Computed values

In₂SeS (space group #164)
functional: PBE+D4
remark: without LO-TO splitting
highest zone-center phonon: 278 cm⁻¹

BiSb3SeTe5 (space group R3m)
functional: PET-MAD-S 1.6+D3(BJ) (machine-learned potential)
shear modulus (Hill average): 17.88 GPa
Young's modulus (Hill average): 45.17 GPa
elastic constant C11: 65.37 GPa
elastic constant C12: 20.58 GPa
elastic constant C13: 20.94 GPa
elastic constant C33: 38.96 GPa

Mg₃Zn₂S₅ (space group #139)
functional: LDA
volume: 16.5 Å³ per atom

Ge₂CO₂, atomically thin sheet, under an in-plane biaxial strain of -3%
functional: PBEsol
energy relative to the unstrained cell: 22.05 meV/atom
mean in-plane stress, positive in tension: -6.295 N/m

alpha-LiBO₂
functional: r2SCAN
electron effective mass: 0.63 electron masses

GeSi₇ (space group #6)
functional: PBE
lattice constant a: 6.408 Å
lattice constant b: 3.879 Å
lattice constant c: 6.717 Å
density: 2.678 g/cm³
mean distance to the nearest neighbour: 2.372 Å
β of the conventional cell: 90.00 °

MnCd₂Ge (space group #111)
functional: PBE
largest spin moment on one atom: 3.810 μB

Cd₃ZnSe₄ (space group #156)
functional: TASK
calculated band gap: 2.11 eV

AlSb (space group #205)
functional: PBEsol
volume: 26.4 Å³ per atom
observed: AlSb (F-43m): volume = 28.86 Å³/atom (diffraction)

rutile-type IrO₂
functional: PBE
volume: 10.9 Å³ per atom
observed: volume = 10.68 Å³/atom (diffraction)

MnNb₂O₆ (space group #136), +1.6% [110] uniaxial strain
functional: CHGNet 0.3.0 (machine-learned potential)
volume: 12.4 Å³ per atom
observed: unstrained MnNb2O6 (Pbcn): volume = 11.73 Å³/atom (diffraction)

GaAlPAs (space group #25), -2.4% [010] uniaxial strain
functional: GW (G0W0@PBE)
calculated smallest direct gap: 1.832 eV

In4SeS3 (space group Pm)
functional: HSE06@PBE
calculated smallest direct gap: 2.104 eV

Ge₂Bi₂SeTe₄ (space group #8)
functional: r2SCAN+rVV10
volume: 31.6 Å³ per atom

baddeleyite-type HfO₂
functional: revPBE
remark: doubtful: it includes the strain energy of another functional's geometry
energy relative to the fluorite structure: -89.75 meV/atom

Hf₃Ge₃N₈ (space group #44)
functional: PBEsol
lowest optical phonon at the zone centre (negative if imaginary): 73.80 cm⁻¹

Sn₃Si₅ (space group #160)
functional: r2SCAN
formation energy: 0.14 eV per atom

ThGa₂ (space group #191), -0.75% biaxial strain parallel to (0001)
functional: LDA
volume: 21.0 Å³ per atom
observed: unstrained ThGa2 (P6/mmm): volume = 22.17 Å³/atom (diffraction)

Cs₂Zn₃N₂Se (space group #191)
functional: PBE
hole mass (harmonic mean over directions): 0.592 m_e

MgZnSi₂O₆ (space group #8)
functional: PBEsol
volume: 9.8 Å³ per atom

RuSi (space group #216)
functional: WC
energy relative to the P213 structure: 1028 meV/atom

C15 TaCo₂ (space group #227)
functional: MACE-MPA-0 (machine-learned potential)
volume: 12.7 Å³ per atom
observed: volume = 12.59 Å³/atom (diffraction)

TiMoN₂ (space group #166), 3 GPa
functional: r2SCAN
volume: 9.7 Å³ per atom

HfTa₂C₃ (space group #164), uniaxial [11̄00] strain of -1.5%, laterally clamped
functional: PBE
density of states within about 0.2 eV of the Fermi level: 0.269 states/eV per atom
energy relative to the unstrained cell: 4.752 meV/atom
uniaxial stress, positive in tension: -9.063 GPa